Calculated properties

crystal; space group; system; functional; result; experimental value
CdHg4Zn3Te8; Cmm2; neutral Zn vacancy (site 1 of 2), 32-atom cell; DFT (LDA); "theoretical maximum bandgap in the neighbourhood of the Fermi energy 0.206 eV; theoretical energy of the lowest unoccupied state relative to the highest occupied state 0.000 eV"; -
La3Mn2Sb3O14; R-3m; Sn substituting for Sb, 1 in 6; r2SCAN+rVV10; "theoretical maximum bandgap in the neighbourhood of the Fermi energy 0.756 eV; theoretical energy of the lowest unoccupied state relative to the highest occupied state 0.000 eV"; -
HfBa2Se4; P21/m; Na substituting for Ba (site 2 of 2), with 6.25% sodium; DFT-HSE06; "theoretical maximum bandgap in the neighbourhood of the Fermi energy 2.940 eV; theoretical energy of the lowest unoccupied state relative to the highest occupied state 0.000 eV"; -
Pb4GeTe5; C2/m; -; MS2; "theoretical maximum bandgap in the neighbourhood of the Fermi energy 0.539 eV; theoretical energy of the lowest unoccupied state relative to the highest occupied state 0.539 eV"; -
CuSe2Br; P21/c; -; HSE06+D3(BJ); "theoretical maximum bandgap in the neighbourhood of the Fermi energy 1.939 eV; theoretical energy of the lowest unoccupied state relative to the highest occupied state 1.939 eV"; -
Al5As4Sb; Cm; neutral Sb vacancy, 50-atom cell; DFT-HSE06; "theoretical maximum bandgap in the neighbourhood of the Fermi energy 0.638 eV; theoretical energy of the lowest unoccupied state relative to the highest occupied state 0.638 eV; total spin magnetic moment of the cell 1 μ_B; maximum local spin moment 0.065 μ_B"; -
Mo2S3Se; Pmc21; neutral Se-on-S antisite defect (site 2 of 3), 24-atom simulation cell; evGW0@r2SCAN; "theoretical maximum bandgap in the neighbourhood of the Fermi energy 1.345 eV; theoretical energy of the lowest unoccupied state relative to the highest occupied state 1.345 eV"; Mo2S3Se (alloy, P63/mmc): optical gap = 1.79 eV (1 layer, photoluminescence)
MgZnS2; Pna21; I substituting for S (site 2 of 2), 1 in 16; DFT-HSE06; "theoretical maximum bandgap in the neighbourhood of the Fermi energy 3.789 eV; theoretical energy of the lowest unoccupied state relative to the highest occupied state 0.000 eV"; -
GeBi2Te4; R-3m; Zn substituting for Bi, 1 out of 8; DFT-HSE06; "theoretical maximum bandgap in the neighbourhood of the Fermi energy 1.094 eV; theoretical energy of the lowest unoccupied state relative to the highest occupied state 0.000 eV"; undoped GeBi2Te4 (R-3m): band gap = 0.18 eV
Cu2SrGeS4; P3221; neutral vacant S site (site 2 of 2), 24-atom simulation cell; r2SCAN+SOC; "theoretical maximum bandgap in the neighbourhood of the Fermi energy 1.552 eV; theoretical energy of the lowest unoccupied state relative to the highest occupied state 1.552 eV"; undoped Cu2SrGeS4 (trigonal): band gap = 2.8 eV
SnSr4O6; R-3c; -; PBE0; "theoretical maximum bandgap in the neighbourhood of the Fermi energy 5.447 eV; theoretical energy of the lowest unoccupied state relative to the highest occupied state 5.447 eV"; -
Ga8PAs7; I-42m; In substituting for Ga (next to 3 As and 1 P), 1 in 16; DFT-HSE06; "theoretical maximum bandgap in the neighbourhood of the Fermi energy 1.344 eV; theoretical energy of the lowest unoccupied state relative to the highest occupied state 1.344 eV"; -